Simulation summary

| Crystal | Symmetry | Functional | Result | experiment |
|---|---|---|---|---|
| theta-Fe3C | - | OFR2 | ΔEf 0.06 eV/atom | formation enthalpy 25.1 kJ/mol (298 K) |
| trigonal Cr2N | P-31m | PBE+D3 | spin magnetic moment μS on the chromium atom 0.46 Bohr magnetons | - |
| perovskite KMgF3 | - | vdW-DF-cx | second-order elastic constant C33 130 GPa; second-order elastic constant C44 46.0 GPa; second-order elastic constant C66 46.0 GPa | C44 49.83 GPa |
| cubic NbN | - | vdW-DF-cx | atomic volume 10.6 A^3/atom | volume 10.57 Å³/atom (diffraction) |